When TaNb2Pd6Al3 in Cmmm, no. 65 is calculated with OFR2, the D(E) averaged from about 0.4 eV below to about 0.4 eV above EF is 0.596 states/eV per atom and the ΔH_mix relative to NbPd2Al (P4/mmm) and TaPd2Al (P4/mmm) is -0.648 meV/atom.

We ran PET-MAD-S 1.6 (machine-learned potential) on LaYPtRh in Amm2, no. 38 and found that its volume is 22.9 A^3/atom.

We ran DFT (PBEsol) on LiAgPb2I6 in R3 (at 8 GPa) and found that its lowest ω_opt(Γ) (< 0 if imaginary) is 31.16 cm-1, its ⟨ε∞⟩ is 8.214 and its zero-frequency electronic refractive index (directional average) is 2.866.

We ran r2SCAN meta-GGA on scheelite SrWO4 in I41/a, no. 88 (ε_[110] = -1.6%, uniaxial) and found that its lowest ω_opt(Γ) (< 0 if imaginary) is 72.90 cm-1, its ⟨ε∞⟩ is 3.357 and its zero-frequency electronic refractive index (directional average) is 1.832. In experiments on unstrained SrWO4 (I41/a), the refractive index is 1.8618 (at 589 nm, in the basal plane).

We ran PET-OMAD-S (machine-learned potential) on YCu4In in F-43m and found that its vL (polycrystal) is 4.487 km s⁻¹, its shear sound speed (polycrystalline) is 2.454 km s⁻¹ and its θD^el is 329.6 K. Measurements on it find a Debye temperature of 330 K (calorimetric, relaxation calorimetry).

When KCaCO3F in P-6m2, no. 187 is calculated with r²SCANh, the calculated VBM–CBM gap is 5.79 eV.

We ran HSE06 hybrid DFT on NiIr2 in P-3m1, no. 164 and found that its D(E) averaged from about 0.2 eV below to about 0.2 eV above EF is 0.512 states/eV per atom, its near-EF spin polarization is 8.22 % and its largest single-site spin moment (m_max) is 1.261 Bohr magnetons.

We ran PET-OMat-S (machine-learned potential) on AuCu4Sn in F-43m, no. 216 and found that its vL (polycrystal) is 3.805 km s⁻¹, its shear sound speed (polycrystalline) is 1.702 km s⁻¹ and its θD^el is 233.8 K.

When K2NiCl4 in P4/mmm is calculated with r2SCAN meta-GGA (remark: without LO-TO splitting), the highest Γ-point phonon frequency is 358 cm-1.

We ran r2SCAN meta-GGA on NbRhCu4 in F-43m, no. 216 and found that its volume is 12.7 A^3/atom.

When V5Pt in P-1, no. 2 is calculated with HSE12, the D(E) averaged from about 0.4 eV below to about 0.4 eV above EF is 0.451 states/eV per atom.

We ran DFT (PBEsol) on Pd3Cu2Ge in Cmmm, no. 65 (ε_[010] = -1%, uniaxial) and found that its lowest ω_opt(Γ) (< 0 if imaginary) is 95.06 cm-1.